YAgSe2 (space group C2/m), +1% biaxial strain in the (010) plane / GGA-PBEsol / low-frequency dielectric constant: 15.4
Be4SO3 (space group Amm2), -1% biaxial strain in the (001) plane / r2SCAN+D3(BJ) / low-frequency dielectric constant: 8.6
CaPdF6 (space group Fm-3m), +2% biaxial strain in the (111) plane / GGA-PBEsol / low-frequency dielectric constant: 5.0
NaLiZnSnSe4 (space group Pc) / r²SCAN / low-frequency dielectric constant: 7.9
Mg4TeS3 (space group Cm) / GGA-PBEsol / low-frequency dielectric constant: 7.4
lithium niobite (space group P63/mmc), +2% biaxial strain in the (10-10) plane, other dimensions held / GGA-PBEsol / low-frequency dielectric constant: 17.0
copper(I) tetracyanoborate (space group P-43m), +2.4% biaxial strain in the (111) plane, other dimensions held / N12 / low-frequency dielectric constant: 3.0
Sr3Ca3SnS8 (space group R-3m), -3% uniaxial strain along [11-20] / GGA-PBEsol (remark: doubtful) / low-frequency dielectric constant: 11.0
LuMoO4Cl (space group P-1), +1% biaxial strain in the (001) plane / r²SCAN / low-frequency dielectric constant: 9.2
lanthanum orthoantimonate (space group I41/a) / r2SCAN+D3(BJ) / low-frequency dielectric constant: 18.6
K2SF4Cl2 (space group I4/m) / GGA-PBEsol / low-frequency dielectric constant: 12.8
Ga2CS (space group P-4m2) / GGA-PBEsol / low-frequency dielectric constant: 12.7
ZnIn2S2TeSe (space group P1) / GGA-PBEsol (remark: doubtful) / low-frequency dielectric constant: 11.6
Mg4STe3 (space group Cm), -2% biaxial strain in the (001) plane / GGA-PBEsol / low-frequency dielectric constant: 7.9
Na2HgSnSe2S2 (space group C2) / r²SCAN / low-frequency dielectric constant: 10.6
yttrium mononitride (space group P63/mmc), +1.5% shear strain between [1-100] and [11-20] / GGA-PBEsol (remark: doubtful) / low-frequency dielectric constant: 67.0
benitoite-type BaSi4O9 / GGA-PBEsol / low-frequency dielectric constant: 8.6
monoclinic strontium dicarbide / r²SCAN / low-frequency dielectric constant: 8.5
Ba2TlTaO6 (space group Fm-3m) / r²SCAN / low-frequency dielectric constant: 41.4
Mg2Zn3S4Se (space group Imm2) / GGA-PBEsol / low-frequency dielectric constant: 8.3
LuSc2F9 (space group R-3) / r²SCAN / low-frequency dielectric constant: 22.0
Ba2Mg4Se5S (space group C2) / GGA-PBEsol / low-frequency dielectric constant: 16.2
calcium tungsten oxide (space group I41/a), +1.5% biaxial strain in the (001) plane / r²SCAN / low-frequency dielectric constant: 10.6; vs experimental value: unstrained CaWO4 (I41/a): static permittivity 10.7 (powder, microwave permittivity measurement)
germanium-III, -1.5% biaxial strain in the (001) plane / GGA-PBEsol (remark: doubtful) / low-frequency dielectric constant: 36.6; vs experimental value: unstrained Ge (Fd-3m): static permittivity 16 (roughly, at room temperature)